Computed values

Calculations on rutile-type SiO₂ with PBEsol yield a volume of 7.9 Å³/atom. In the lab, it shows a volume of 7.77 Å³/atom (300 K, diffraction).

Calculations on Cr₂Te₂O₉ in Fdd2 with PBE+U yield a largest spin moment on one atom of 1.320 μB.

Calculations on FeZrO3 in R-3 with PBE+U yield a volume of 12.2 Å³/atom.

With r2SCAN, we obtain for V2AlC MAX phase in P63/mmc (+3% uniaxial strain along [0001]) a density of states within about 0.2 eV of the Fermi level of 0.545 states/eV per atom, an energy relative to the unstrained cell of 9.650 meV/atom and a uniaxial stress, positive in tension of 8.662 GPa.

With PBE+U, we obtain for BaFe₂N₂O₈ in P1 a net moment of 0.61 μB/atom.

Calculations on In₄Cl₃Br in P4/mmm (at 4.5 GPa) with optB88-vdW yield a volume of 25.3 Å³/atom.

With LDA, we obtain for CdZnSn in P6̄m2 (at 8 GPa) a volume of 18.8 Å³/atom.

With PBEsol, we obtain for YAl₂Si₂ in P3̄m1 (remark: doubtful) a resistivity times mean free path, ρλ (along c) of 93.46 10⁻¹⁶ Ω m².

Calculations on RhCoPt2 in C2/m with SevenNet-l3i5 (machine-learned potential) yield a volume of 14.5 Å³/atom.

Calculations on Ta2VC3 in Immm (-2.4% biaxial strain in the (100) plane) with PBEsol yield a longest distance from C to its first shell of neighbours of 2.203 Å and a strain normal to the (100) plane of 1.546 %.

With PET-OMAD-S (machine-learned potential), we obtain for Ti₄VCN₄ in Immm (under biaxial strain of -0.5% in the (001) plane) a volume of 9.2 Å³/atom.

Calculations on a two-dimensional crystal of Hf₃S₄Se₂ (-1.5% in-plane biaxial strain) with PBEsol (remark: doubtful) yield a mean electron mass of 0.36 m_e.